Simulation summary

According to AFQMC on the volume (with the RPA's size correction and r²SCAN's curve), chalcopyrite silver aluminum selenide has a V_0 (AFQMC) of 24.32 Å³ per atom and a bulk modulus K calculated with AFQMC of 61 GPa. When AgAlSe2 (I-42d) is measured, the volume is 23.83 Å³/atom (diffraction).